Formula & Space group & System & Theory & Remark & Result & experimental value \\
\hline
U2IrC2 & I4/mmm & - & DFT (PBEsol) & - & DOS within ~0.2 eV of EF 1.600 states/eV per atom; degree of spin polarisation around EF 53.17 %; max. atomic spin moment ms 0.571 μB & - \\
Zn5HgS4Se2 & P3m1 & - & hybrid DFT (HSE06) & - & atomic volume 22.0 Å^3/atom & - \\
GaAl3P3As & R3m & - & DFT (LDA) & - & speed of sound (shear waves, polycrystal) 3.894 km/s; Debye temperature from elastic wave velocities 470.8 K & - \\
BaIn6Si2 & P4/mmm & - & DFT (LDA) & - & ΔEf -0.13 eV/atom & - \\
TiSHCl & R3m & - & DFT (r2SCAN) & doubtful: it includes the strain energy of another functional's geometry & ΔEf -1.24 eV/atom & - \\
IrRh2Pt12 & I4/m & at 20 GPa & OFR2 & - & atomic volume 14.0 Å^3/atom & - \\
C7H10O5 & P21 & 3 GPa & r2SCAN+D3(BJ) & doubtful: two programs disagree under rVV10 & me* 3.86 m₀ & - \\
CO2-III & Cmce & at 0.5 GPa & rVV10 & - & atomic volume 13.4 Å^3/atom & CO2 (Pa-3) at ambient pressure: volume = 14.82 Å³/atom (150 K, diffraction) \\
PdSi2 & C2/m & - & PET-OMat-S (machine-learned potential) & without LO-TO splitting & highest-frequency Γ mode without LO–TO splitting 428 cm-1 & - \\
Zn3SnSe2Te2 & P4/mmm & - & PET-OMAD-S (machine-learned potential) & - & ΔEf -0.22 eV/atom & - \\
SrCuH4 & I4/mcm & - & SevenNet-0 (machine-learned potential) & - & atomic volume 12.2 Å^3/atom & - \\
Y2AsPO6 & R3m & - & vdW-DF2 & doubtful: it includes the strain energy of another functional's geometry & ΔEf -2.61 eV/atom & - \\
K2ZrBr5Cl & I4mm & - & hybrid DFT (HSE06) & - & calculated bandgap 3.90 eV & - \\
C9H6AuClN3PS3 & P-1 & 2 GPa & HSE06+D3 & doubtful: two programs disagree under rVV10 & me* 5.11 m₀ & - \\
Sc2TeS & P4/mmm & - & rSCAN & - & ΔEf -1.51 eV/atom & - \\
Ru2In3Pb & Pmma & - & DFT (PBEsol) & - & DOS within ~0.4 eV of EF 0.592 states/eV per atom; VRH shear modulus G 52.47 GPa; aggregate Young's modulus Y (VRH) 135.3 GPa; highest zone-center phonon frequency of the computed cell 234.4 cm-1; energy relative to the Fmmm ordering 2.019 meV per atom; Poisson's ratio (Voigt–Reuss–Hill average) 0.290 & - \\